{"compound": "TiN(0 0 1) surface", "system": "slab thickness = 19.1 Å", "method": "GGA-PBE", "workfunction [eV]": 2.95, "measured": "TiN (Fm-3m): work function 3.74 eV (approximate value)"}
{"compound": "CoNi3", "space_group": "P63/mmc", "method": "GGA-PBEsol", "V/N [Å^3/atom]": 10.4}
{"compound": "orthorhombic Si2CGe", "space_group": "Pmn21", "system": "In incorporated on the Si sublattice (3-fold site), 25% In doping", "method": "GGA-PBEsol", "lattice parameter along the a axis [Å]": 3.323, "b-axis lattice constant [Å]": 7.320, "unit cell dimension c [Å]": 5.363, "mean dopant–neighbour distance over the 3 closest atoms [Å]": 2.235, "volumetric strain based on volume per atom [%]": 10.23}
{"compound": "rhombohedral Al5ScN6", "space_group": "R3", "method": "mBJ", "computed width of the largest electronic gap close to E_F [eV]": 5.077, "computed E_gap (HOMO-LUMO) [eV]": 5.077}
{"compound": "hexagonal Zr3O", "space_group": "P6322", "system": "neutral O vacancy, O-rich limit, 24-atom supercell", "method": "LDA", "remark": "doubtful: it includes the strain energy of another functional's geometry", "E_form [eV]": 6.88}
{"compound": "tetragonal ordered La6Al0.5Ga0.5As", "space_group": "I4/mmm", "method": "LDA", "near-Fermi-level density of states (DOS, window half-width ≈ 0.4 eV) [states/eV per atom]": 1.083}
{"compound": "GeSSe", "system": "neutral Ge vacancy in a sheet, -1% in-plane biaxial strain, 36-atom supercell", "method": "GGA-PBEsol", "remark": "doubtful", "workfunction [eV]": 5.31}
{"compound": "cubic ordered InSb0.75P0.25", "space_group": "P-43m", "method": "WC", "remark": "doubtful: it includes the strain energy of another functional's geometry", "E_mix (ref. InSb and InP, both F-43m) [meV/atom]": 33.07}
{"compound": "hexagonal ReB2", "space_group": "P63/mmc", "system": "(10-10) surface, 7.5 Å film", "method": "GGA-PBEsol", "near-Fermi-level density of states (DOS, window half-width ≈ 0.2 eV) [states/eV per atom]": 0.307}
{"compound": "Zr4CoAu", "space_group": "I422", "system": "neutral Co-on-Au antisite, 24-atom cell, from the pure elements", "method": "GGA-PBE", "E_form [eV]": 0.16}
{"compound": "monoclinic SbGaSe2Te", "space_group": "C2/m", "method": "PBE+D3(BJ)", "near-Fermi-level density of states (DOS, window half-width ≈ 0.2 eV) [states/eV per atom]": 0.310}
{"compound": "AlBeB", "system": "(110) film, slab thickness of about 9 Å", "method": "GGA-PBE", "near-Fermi-level density of states (DOS, window half-width ≈ 0.2 eV) [states/eV per atom]": 0.111}
{"compound": "orthorhombic ordered Zr0.25Ti0.75O2", "space_group": "Cmmm", "system": "neutral Ti vacancy (site 2 of 2), periodic cell with 24 atoms", "method": "GGA-PBEsol", "avg. 1NN radial relaxation around the defect (+ outward, − inward) [Å]": 0.201, "maximum host-atom displacement [Å]": 0.333}
{"compound": "orthorhombic ordered Cd0.2Hg0.8S(1 0 0) surface", "space_group": "Imm2", "system": "slab thickness = 4.2 Å", "method": "LDA", "remark": "doubtful: it includes the strain energy of another functional's geometry", "specific surface energy [J m-2]": 0.39}
{"compound": "OsSbSe", "space_group": "P21/c", "system": "(010) surface, 12.6 Å film", "method": "GGA-PBE", "remark": "doubtful: it includes the strain energy of another functional's geometry", "specific surface energy [J m-2]": 1.07}
{"compound": "1T-TaS2", "space_group": "P-3m1", "system": "sheet, 1 layer", "method": "optB88-vdW", "workfunction [eV]": 5.33, "measured": "TaS2 (P-3m1): work function 5.2 eV"}